Calculations on Bi2RuFeO6 (#12) (external pressure of 3 GPa) with HSE03 yield a calculated Eg of 0.00 eV.

Calculations on MoGeHf (#107) with PBE yield a calculated Eg of 0.00 eV.

With HSE06@PBE, we obtain for WMoS2Se2 (#187) (biaxial ε∥ = +1.5%, (0001) plane) a calculated Eg of 0.79 eV. Experimentally, WMoS2Se2 (alloy, P63/mmc) has an optical gap of 1.74 eV (nanostructure, UV-Vis absorbance).

With LDA, we obtain for ZrCl3 (P63/mcm) (+1.5% uniaxial strain along [1-100], other dimensions held) a calculated Eg of 0.00 eV.